Formula  Space group  Case  Theory  Theoretical smallest direct gap [eV]  measured
ordered Cd₀.₂Zn₀.₈S  R3m, rhombohedral  +2.4% biaxial (0001) strain at constant perpendicular cell length  LDA  1.315  Cd0.2Zn0.8S (alloy, F-43m): band gap 3.25 eV (film, 190 nm, optical absorption)
Ga₆P₅As  P3m1, trigonal  -  PW91  0.956  -